First-principles data

With hybrid DFT (HSE06), we obtain for PbCd₂S₃ (space group Imm2, No. 44) a calculated energy band gap of 2.53 eV.

With WC, we obtain for Sr4CaS5 (space group I4/mmm) a calculated energy band gap of 2.33 eV.

Calculations on BaSrAsI (space group R3m, No. 160) with hybrid DFT (HSE06) yield a formation energy of -1.68 eV atom⁻¹.

Calculations on alpha-MgSO₄ with DFT (r2SCAN) yield a Voigt–Reuss–Hill shear modulus of 58.13 GPa, a Hill-averaged Young's modulus of 140.3 GPa, a Poisson's ratio (Hill) of 0.207, a longitudinal sound velocity vl (polycrystalline) of 7.177 km/s and a transverse elastic wave velocity in the polycrystal of 4.362 km/s.

With r²SCAN-L, we obtain for TiAl₂Si₂ (space group P3̄m1, No. 164) (in the unit cell of ScAl₂Si₂) a N(E) within ~0.2 eV of EF of 0.534 states/eV per atom.

Calculations on RbK₃Zn₂As₂H₂ (space group Pm, No. 6) with hybrid DFT (HSE06) yield a calculated energy band gap of 2.36 eV.

Calculations on NaIn₂ClBr₂ (space group I4/mmm, No. 139) with DFT-PBEsol yield a direction-averaged optical dielectric constant of 5.659 and an orientationally averaged refractive index in the long-wavelength limit of 2.379.

With hybrid DFT (HSE06), we obtain for Rb₄MgP₂ (space group R3̄m, No. 166) (in the unit cell of Rb₄CdP₂) a lowest zone-centre optic mode frequency (negative when imaginary) of 38.81 cm^-1.

Calculations on ordered Ta₀.₆₂₅Nb₀.₃₇₅ (space group P4/mmm, No. 123) with r²SCAN+D3(BJ)-ATM yield a formation energy of 0.01 eV atom⁻¹.

Calculations on Ba₂CuZn (space group R3m, No. 160) (3 GPa) with DFT-PBEsol yield a lowest zone-centre optic mode frequency (negative when imaginary) of 58.62 cm^-1.

With DFT-PBEsol, we obtain for NaTaN₂ (space group R3̄m, No. 166) a cell volume per atom of 11.8 Å³/atom.

Calculations on Sr₂MgGa₇ (space group C222, No. 21) with DFT-PBEsol yield a N(E) within ~0.4 eV of EF of 0.290 states/eV per atom, a Voigt–Reuss–Hill shear modulus of 32.13 GPa, a Hill-averaged Young's modulus of 80.25 GPa, a max. Γ phonon freq. (computed cell) of 266.1 cm^-1, a Poisson's ratio (Hill) of 0.249 and a longitudinal sound velocity vl (polycrystalline) of 4.205 km/s.

Calculations on ZrMoSe2Te2 (space group P-6m2) with rVV10 yield a calculated energy band gap of 0.00 eV.

Calculations on MoSi4C5 (space group P3m1) with hybrid DFT (HSE06) yield a N(E) within ~0.2 eV of EF of 0.097 states/eV per atom.

Calculations on IrRhZnGa (space group F4̄3m, No. 216) with AM05 yield a formation energy of -0.50 eV atom⁻¹.

Experimentally, Ru2B3 (P63/mmc) has a volume of 9.36 Å³/atom (diffraction). Calculations on Ru₂B₃ (space group P6₃/mmc, No. 194) with hybrid DFT (HSE06) yield a cell volume per atom of 9.2 Å³/atom.